{"formula": "Al1 Cl6 Sc1", "sg": "R3, no. 146", "case": "neutral chlorine antisite on the aluminum site, 32 atoms per supercell", "xc": "DFT-HSE06", "calculated largest energy gap near the Fermi level [eV]": 1.699, "calculated highest occupied to lowest unoccupied eigenvalue gap [eV]": 1.574, "net μ_spin per cell [μ_B]": 2, "maximum local spin moment [μ_B]": 0.516}
{"formula": "HfSnO4", "sg": "I-4m2", "xc": "DFT-HSE06", "calculated largest energy gap near the Fermi level [eV]": 4.899, "calculated highest occupied to lowest unoccupied eigenvalue gap [eV]": 4.899}
{"formula": "Mg25Mn2Se27", "sg": "Imm2", "case": "close pair", "xc": "HISS", "calculated largest energy gap near the Fermi level [eV]": 3.654, "calculated highest occupied to lowest unoccupied eigenvalue gap [eV]": 3.654, "net μ_spin per cell [μ_B]": 10, "maximum local spin moment [μ_B]": 4.602}
{"formula": "Al5 As5 Ga1 P1", "sg": "Pmm2, no. 25", "case": "germanium substituting for phosphorus, 1 of 4 replaced", "xc": "DFT-r2SCAN", "calculated largest energy gap near the Fermi level [eV]": 1.441, "calculated highest occupied to lowest unoccupied eigenvalue gap [eV]": 0.000}
{"formula": "cotunnite hafnium(IV) oxide", "sg": "Pnma, no. 62", "case": "silver substituting for hafnium, 25% Ag doping", "measured": "undoped HfO2 (monoclinic, P21/c): band gap = 5.7 eV", "xc": "DFT-HSE06", "calculated largest energy gap near the Fermi level [eV]": 2.825, "calculated highest occupied to lowest unoccupied eigenvalue gap [eV]": 0.000}
{"formula": "cubic boron monoarsenide", "sg": "F-43m, no. 216", "measured": "band gap = 1.82 eV (cubic (zinc blende), single crystal, 300 K, UV-visible absorption)", "xc": "LAK", "calculated largest energy gap near the Fermi level [eV]": 1.741, "calculated highest occupied to lowest unoccupied eigenvalue gap [eV]": 1.741}
{"formula": "Ge2 N4 Zr1", "sg": "Cc, no. 9", "case": "vanadium substituting for zirconium, 1 of 4 replaced", "xc": "DFT-r2SCAN", "remark": "doubtful", "calculated largest energy gap near the Fermi level [eV]": 1.085}
{"formula": "Cd1 Hg3 Te6 Zn2", "sg": "Pm, no. 6", "xc": "DFT-HSE06", "calculated largest energy gap near the Fermi level [eV]": 0.733, "calculated highest occupied to lowest unoccupied eigenvalue gap [eV]": 0.733}
{"formula": "As6 Bi1 K3 Se12", "sg": "P-3, no. 147", "xc": "DFT (LDA)", "calculated largest energy gap near the Fermi level [eV]": 1.286, "calculated highest occupied to lowest unoccupied eigenvalue gap [eV]": 1.286}
{"formula": "ordered Sn0.25Ge0.25Si0.5O2", "sg": "P2/m, no. 10", "case": "neutral vacant germanium site, 48 atoms per supercell", "xc": "DFT-HSE06", "calculated largest energy gap near the Fermi level [eV]": 2.754, "calculated highest occupied to lowest unoccupied eigenvalue gap [eV]": 0.085, "net μ_spin per cell [μ_B]": 4, "maximum local spin moment [μ_B]": 0.772}
{"formula": "As1 P1 Sn1 Zn1", "sg": "I212121, no. 24", "case": "gold substituting for zinc, 1 of 8 replaced", "xc": "DFT-HSE06", "calculated largest energy gap near the Fermi level [eV]": 0.622, "calculated highest occupied to lowest unoccupied eigenvalue gap [eV]": 0.000}
{"formula": "ditantalum pentoxide (Ta2O5)", "sg": "Cmmm, no. 65", "case": "molybdenum substituting for tantalum, 8.33% Mo doping", "measured": "undoped Ta2O5 (phase not stated): band gap = 4.0 eV (approximate)", "xc": "MGGAC", "calculated largest energy gap near the Fermi level [eV]": 1.286, "calculated highest occupied to lowest unoccupied eigenvalue gap [eV]": 1.101}